DFT results

GeSiO₄ (space group P2₁) was studied in RPBE+D3, where its hole effective mass (harmonic mean over directions) equals 2.697 mₑ. hcp Fe (space group P6₃/mmc) was studied in MEAM (force field), where its mean atomic volume equals 12 Å³/atom. Measurements on Fe (Im-3m) find a volume of 11.78 Å³/atom (298 K, diffraction).